| formula | symmetry | case | experiment | functional | remark | result |
|---|---|---|---|---|---|---|
| TiS2 | P-3m1 | - | - | LDA | - | mean Fermi velocity 3.890 10⁵ m/s |
| AlGa | P4/mmm | pressurized to 6 GPa | - | LDA | - | mean Fermi velocity 15.57 10⁵ m/s |
| MnTe | P63/mmc | under biaxial strain of +2% in the (0001) plane, other dimensions fixed | MnTe (P63/mmc): ordered moment = 4.62 μB (for Mn, at 2 K, by neutron diffraction, on a single crystal) | AM05 | - | mean Fermi velocity 3.135 10⁵ m/s; largest spin moment on one atom 3.828 μB; energy relative to the unstrained cell 4.441 meV/atom; mean in-plane stress, positive in tension 1.753 GPa |
| AgAl3 | R-3m | using the NiAl3 cell parameters | - | GGA-PBEsol | - | mean Fermi velocity 9.134 10⁵ m/s |
| half-Heusler ErNiSb | F-43m | (001) plane strained biaxially by -1.5% | - | LDA | - | mean Fermi velocity 0.432 10⁵ m/s; spin polarisation near the Fermi level -93.76 %; largest spin moment on one atom 2.587 μB |
| MoTiN2 | P4/mmm | - | - | GGA-PBEsol | - | mean Fermi velocity 5.577 10⁵ m/s |
| Cu3Au-type NaPb3 | - | - | - | r²SCAN | doubtful | mean Fermi velocity 6.352 10⁵ m/s |
| AgInSe2 | P3m1 | - | - | PBE+D3(BJ) | doubtful | mean Fermi velocity 2.268 10⁵ m/s |
| 3C-Ag | - | - | shear modulus = 29 GPa (polycrystal, cast block, average over directions, torsion), Young's modulus = 76 GPa (fcc, 293 K), C11 = 123 GPa, C12 = 89.7 GPa (fcc, single crystal, 298 K), C44 = 45.4 GPa (cubic, 298 K) | GGA-PBE | - | mean Fermi velocity 13.91 10⁵ m/s; shear modulus (Hill average) 27.94 GPa; Young's modulus (Hill average) 76.09 GPa; elastic constant C11 111.7 GPa; elastic constant C12 81.56 GPa; elastic constant C44 42.23 GPa |
| face-centered cubic Nb | - | - | - | WC | - | mean Fermi velocity 4.945 10⁵ m/s |
| LiCu2 | I4/mmm | - | - | vdW-DF-C09 | doubtful | mean Fermi velocity 8.060 10⁵ m/s |
| Ca3Pb | Pm-3m | under uniaxial strain of +0.8% in the [001] direction | - | AM05 | - | mean Fermi velocity 2.462 10⁵ m/s |
| CdHgTe2 | P-6m2 | pressurized to 0.5 GPa | - | RPBE | - | mean Fermi velocity 2.770 10⁵ m/s |
| BaGe | Cmcm | under uniaxial strain of -2% in the [001] direction | - | GGA-PBEsol | doubtful | mean Fermi velocity 3.018 10⁵ m/s |
| ZrTiGe2 | R-3m | - | - | rev-vdW-DF2 | doubtful | mean Fermi velocity 3.675 10⁵ m/s |
| GeTe | Fm-3m | on the lattice of MnTe | - | WC+SOC | - | mean Fermi velocity 6.950 10⁵ m/s |